DFT results

orthorhombic magnesium tetraboride (Pnma) by optB86b-vdW => E_form -0.1 eV atom⁻¹; vs experiment: formation enthalpy -71.93 kJ/mol (calorimetry)
hexagonal cerium cobalt boride (CeCo₃B₂) (P6/mmm) by r2SCAN+D4 => E_form -0.4 eV atom⁻¹
cubic Laves phase LaRu₂ by revPBE => E_form -0.1 eV atom⁻¹
Cs2W3O9(TeO3) (P63) by PBE+D3 => E_form -2.0 eV atom⁻¹
orthorhombic barium gadolinium indium selenide (Ba₂GdInSe₅) (Cmc2₁) by DFT (PBEsol) => E_form -1.7 eV atom⁻¹
geversite (platinum diantimonide) by DFT (r2SCAN) => E_form -0.5 eV atom⁻¹; vs experiment: formation enthalpy -159.6 kJ/mol (powder, high-temperature direct synthesis calorimetry)
tetragonal lanthanum copper oxysulfide (P4/nmm) by revPBE => E_form -1.9 eV atom⁻¹
B20 cobalt monosilicide (P2₁3) by r2SCAN+D3 => E_form -0.5 eV atom⁻¹; vs experiment: formation enthalpy -0.52 eV/atom (298 K)
monoclinic hexaindium heptasulfide (P2₁/m) by r2SCANh => E_form -0.7 eV atom⁻¹
tetragonal dimanganese boride by BEEF-vdW, with its ensemble's spread => E_form -0.4 eV atom⁻¹; vs experiment: formation enthalpy -91.6 kJ/mol (tetragonal, 298 K)
MnSn2 (I4/mcm) by PBE0 => E_form 0.0 eV atom⁻¹; vs experiment: formation enthalpy -27.4 kJ/mol (tetragonal, 298 K)
distorted-rutile niobium(IV) oxide (I4₁/a) by rVV10 => E_form -2.8 eV atom⁻¹; vs experiment: formation enthalpy -194 kcal/mol (298 K)
monoclinic tantalum(IV) chloride (C2/m) by DFT (r2SCAN) => E_form -1.6 eV atom⁻¹; vs experiment: formation enthalpy -1.461 eV/atom (monoclinic, 298 K)
NiO (Fm-3m) by DFT (PBEsol) => E_form -0.6 eV atom⁻¹; vs experiment: formation enthalpy -240 kJ/mol, or -1.24 eV/atom (cubic, 298 K)
NiTa2O6 (P42/mnm) by PBE+U => E_form -2.8 eV atom⁻¹
monoclinic disodium trititanate (P2₁/m) by vdW-DF2 => E_form -3.1 eV atom⁻¹; vs experiment: formation enthalpy -3479.8 kJ/mol (monoclinic, 298.15 K)